Computed values

With AM05, we obtain for bcc Fe(001) surface (7.0 Å film) a work function of 3.57 eV. In the lab, it shows a work function of 4.68 eV (bcc, single crystal, (001) face). With rev-vdW-DF2, we obtain for delta′-NbN(101̄0) surface in P6₃/mmc (10.3 Å film) a work function of 3.96 eV. Experimentally, NbN (phase not stated) has a work function of 3.92 eV. Calculations on rhombohedral Bi(101̄1) surface in R3̄m (7.4 Å film) with GGA-PBE yield a work function of 4.27 eV. In experiments on Bi (A7, R-3m), the work function is 4.28 eV (thermionic). With BLYP, we obtain for rock-salt TiN(110) surface (10.5 Å film) a work function of 2.98 eV. As measured, TiN (Fm-3m) has a work function of 4.7 eV. With GGA-PBEsol, we obtain for rutile VO₂(001) surface in P4₂/mnm (4.2 Å film) a work function of 4.78 eV. In the lab, VO2 (P21/c) shows a work function of 4.81 eV. With GGA-PBE, we obtain for Hf₄CN(010) surface in Cmmm (15.1 Å film) a work function of 3.36 eV. With PBE+D3(BJ), we obtain for a 2D sheet of WTe₂ in Pmn2₁ (1 layer) a work function of 4.35 eV. In experiments on WTe2 (Pmn21), the work function is 4.9 eV ((001) face, laser ARPES). With GGA-PBEsol, we obtain for a (0001) film of Al3Ni2 (about 10 Å thick, with Ti for the outermost Al) a work function of 2.63 eV. With GGA-PBEsol, we obtain for the (111) surface of β-MgPd3 in Pm-3m (4.5 Å film) a work function of 4.75 eV. Calculations on the (11-20) surface of SrAgCuSi in R3m (4.2 Å film) with DFT-LDA yield a work function of 3.78 eV. With r2SCAN meta-GGA, we obtain for the (110) surface of Ac in Fm-3m (5.9 Å film) a work function of 2.61 eV. Calculations on LiAg₂Ga(110) surface in Fm3̄m (9.0 Å film) with GGA-PBEsol yield a work function of 4.23 eV. With DFT-LDA, we obtain for neutral In on the Ge site in a sheet of GeIn₂Te₄ (28-atom cell) a work function of 5.23 eV. With GGA-PBE, we obtain for a 2D sheet of CoCrS₂Br₂ (remark: doubtful) a work function of 5.60 eV. Calculations on rutile RuO₂(100) surface (4.5 Å film) with GGA-PBEsol yield a work function of 5.42 eV. When RuO2 (P42/mnm) is measured, the work function is 4.9 eV. Calculations on Pt₃NiSi₄(010) surface in P2₁/m (5.3 Å film) with r2SCAN meta-GGA yield a work function of 4.76 eV. Calculations on a film with its surfaces parallel to the (010) planes of ordered ThSi₀.₅Ge₀.₅ (about 12 Å thick (on the ordered crystal's own axes), with Sc for the outermost Th) with GGA-PBEsol yield a work function of 3.72 eV. Calculations on NbP(110) surface in I4₁md (4.7 Å film) with GGA-PBE yield a work function of 4.60 eV. Calculations on a film with its surfaces parallel to the (111) planes of Ni₃Fe (about 10 Å thick, with Pd for the outermost Ni) with revPBE yield a work function of 4.86 eV. With revPBE, we obtain for a (110) film of PtCdPb (about 9 Å thick, with Li for the outermost Cd) a work function of 3.91 eV. Calculations on VMoC₂(101̄0) surface in R3̄m (4.3 Å film) with vdW-DF-cx yield a work function of 4.35 eV. With rev-vdW-DF2, we obtain for the (100) surface of BaMnGe in P4/nmm (9.9 Å film) (remark: doubtful: this method may have relaxed the cell to another structure than the given one) a work function of 2.83 eV. With GGA-PBEsol, we obtain for PtCuSn₂(010) surface in Pnnm (7.0 Å film) a work function of 4.20 eV. With GGA-PBE, we obtain for a film with its surfaces parallel to the (311) planes of Au (about 12 Å thick) a work function of 5.03 eV.